Computed values

According to DD-PBE0 on HSE06 geometries, the O–O complex (O_i–O_i) in low quartz (silicon(IV) oxide) (charge +1, spin 1/2, about C2 symmetry, nucleus: Si with 4 O at 1.60 to 1.62 Å, 3.59 Å from the atom with the most spin, mean of 2 alike) has a Voronoi atomic spin population ρ of 0.000 electrons.
Measurements on V2O3 (R-3c) find a volume of 9.91 Å³/atom (diffraction). At the rev-vdW-DF2 level, karelianite (divanadium trioxide) (remark: open d shells are described poorly without a U) shows an atomic volume of 9.6 Å3/atom.
According to r²SCAN, C on the O site (C_O) in cubic magnesium monoxide (MgO) in Fm-3m, #225 (charge +4, atom: C with 3 O at 1.47 Å and 4 Mg at 2.14 to 2.24 Å, part of the defect) has a ground-state Bader charge of C of 0.64 e.
At the RPBE on rescaled r2SCAN geometries level, Br at an interstitial site (Br_i) in tetragonal copper dialuminide (CuAl2) in I4/mcm, #140 (most favorable site, Br coordination: 4 Al + 4 Cu, host Al off-lattice, referenced to HBr with H2 as product) (remark: not checked against measurements; the small cell strains the interstitial, raising its energy) shows a solution energy without ZPE correction of 2.94 eV and an energy of solution corrected for zero-point vibrations using r2SCAN frequencies of 2.95 eV.
According to transition-state theory on optB88-vdW//r2SCAN+rVV10, the reaction [CH3S]* + Mo(CO)6 → [CH3S]Mo(CO)5* + CO at a full inhibitor layer of methanethiol (bound by MeSH + OH* → CH3S* + H2O; 4.5 per nm²), less one molecule per cell, on amorphous Al2O3 with 7.2 OH per nm² (1.11 nm² cell, gas at 10 Pa) (remark: not checked against measurements; an unconfirmed saddle; one patch of a glass that a learned potential made; the slab has a lower form; with estimated vibrations) has a log10(r_net / s⁻¹) per site at 150 °C, competing reactions neglected of -3.7, a log10(r_net / s⁻¹) per site at 250 °C, competing reactions neglected of -3.1 and a log10(r_net / s⁻¹) per site at 350 °C, competing reactions neglected of -2.6.
According to HSE06 on r2SCAN geometries, an O atom (bonded to 3 In and 1 Ga; 2.65 Å from the defect) at interstitial H (charge +1; as a hydroxyl; nearest metals In at 2.7 Å, Ga at 2.7 Å, In at 2.8 Å, In at 2.8 Å and Ga at 3.2 Å) in amorphous In-Ga-Zn oxide (In:Ga:Zn = 4:2:3) (remark: such values missed their lab check; a learned potential made the glass) has an electric quadrupole coupling constant C_Q of the O-17 nucleus of -2.86 MHz.
At the r2SCAN+rVV10 level, the reaction H* + H* → H2(g) (recombinative desorption) at an atom of a step's edge and the lower terrace's nearest (C-H and Si-H) on H-covered 4H-SiC(0001) with bilayer steps (2.62 nm² cell) shows a d(H–H) at the TS (bond formed) of 0.77 Å, a TS bond length of the C–H bond that is cleaved of 2.28 Å, a TS bond length of the Si–H bond that is cleaved of 2.50 Å and a lower bound on the imaginary vibrational wavenumber of the transition state of 450 cm-1.
At the ωB97M(2)//PBE0-D3(BJ) level, the gas-phase reaction V(iPr)4 → V(iPr)3 + iPr shows a bond dissociation enthalpy at 298 K of 206.2 kJ/mol.
At the optB88-vdW//rev-vdW-DF2 level, SiF2N(CH3)2(ads) → N(CH3)2(ads) + SiF2(ads) on CoSi2(111) with Si termination (remark: not checked against measurements) shows a reaction energy relative to isolated adsorbed species, without coadsorbate interactions of 0.63 eV.
At the RPBE//rev-vdW-DF2 level, the elementary step CHCHCHCHCHO* + O* → CHCHCCHCHO* + OH* on Cu(111) (remark: not checked against measurements) shows a reaction energy relative to isolated adsorbed species, without coadsorbate interactions of -0.10 eV.
At the HSE06 on r2SCAN geometries level, an In atom (neighbours O at 2.13, 2.13, 2.20, 2.21, 2.21 and 2.38 Å; nearest metal Zn at 2.94 Å; 4.74 Å from the defect) at an O vacancy (charge +1; the missing O was bonded to 1 Ga and 2 Zn; nearest metals Ga at 1.8 Å, Zn at 2.0 Å, Zn at 2.4 Å, Zn at 3.5 Å and Zn at 3.7 Å) in amorphous multicomponent oxide with In, Ga and Zn cations in a mole ratio of 1:1:2 (remark: not checked against measurements; a learned potential made the glass; this method's Ga and In couplings were 30 to 70% too small in two measured radicals; the isotropic part lacks core polarization; this form is never the stable one in HSE06) shows an a_iso(¹¹⁵In) of 78.7 MHz, a ¹¹⁵In hyperfine interaction along the principal axis of weakest coupling of 74.6 MHz, a principal value of A(¹¹⁵In) with the second-largest magnitude of 75.0 MHz and a ¹¹⁵In A-tensor principal value (largest by absolute value) of 86.6 MHz.
According to r2SCAN+rVV10, wurtzite AlN with Sr on 4.17% of the cation sites and Hf on 4.17% of the cation sites (stress-free, one quasi-random Al44Sr2Hf2N48 cell, single domain) (remark: not checked against measurements) has a piezoelectric constant e33 of 1.70 C/m², a piezoelectric constant e31 of -0.59 C/m², a piezoelectric constant e15 of -0.35 C/m² and a clamped-film piezoelectric coefficient e31,f of -1.17 C/m².